First-principles data

[r2SCAN] Al2Ga2PSb3 in Amm2 (remark: without LO-TO splitting): highest optical phonon frequency at Γ = 381 cm-1
[SCAN+rVV10] Hg2CdMgTe4 in P-42m: electron effective mass m* = 0.04 m_0
[PBEsol] rhombohedral perovskite NiLaO3: volume = 10.9 Å3/atom; vs expt.: volume 11.30 Å³/atom (diffraction)
[r2SCAN+D3(BJ)] RbLiGa2S4 in I-4: electron effective mass m* = 0.37 m_0
[HSE06] HfTi3C3N in Amm2, in the Ti3NbC3N lattice: D(E) averaged from about 0.2 eV below to about 0.2 eV above E_F = 0.159 states/eV per atom
[GFN1-xTB (tight binding)] germanium carbide in R-3m, (10-10) plane strained biaxially by +3%: calculated bandgap energy = 0.55 eV
[r2SCAN] HfNa2TeO6 in R-3: wavenumber of the lowest-lying optical phonon at the Brillouin zone centre (negative if imaginary) = 81.21 cm-1
[PBEsol] LaSc2Ba in P4/mmm (remark: doubtful): D(E) averaged from about 0.2 eV below to about 0.2 eV above E_F = 1.775 states/eV per atom, average v_F = 2.183 10⁵ m/s
[LDA] indium sulphide in R-3c, [0001], [1-100] shear strain component = +1.5%: wavenumber of the lowest-lying optical phonon at the Brillouin zone centre (negative if imaginary) = 61.46 cm-1
[WC] CaVB4 in P6/mmm: heat of formation = -0.52 eV/atom
[MS0] Ga3BP4 in P-4m2: volume = 17.9 Å3/atom
[vdW-DF-cx] Rb4SSe in P4/mmm, (001) plane strained biaxially by -0.5%: strain energy E_s = 0.248 meV atom⁻¹, avg. in-plane stress (+ = tension) = -0.202 GPa